DFT results

At the r²SCAN+rVV10 level, ordered MgSn0.25Ge2.75Se6 in P312 shows a density of 5.00 g/cm³, an energy above competing phases of 39 meV/atom and a cohesive energy of 3.51 eV/atom. According to DFT (r2SCAN), K2GeF6 in P-3m1 has a volume of 14.0 Å³/atom. Experimentally, K2GeF6 (P-3m1) has a volume of 14.13 Å³/atom (diffraction). According to r²SCAN+rVV10, AgNa2SbS4 in I-4 has an energy of formation of -0.65 eV/atom. At the r²SCAN+U level, MoCu16Y7O32 in C2 shows a density of 6.23 g/cm³ and an energy above competing phases of 38 meV/atom.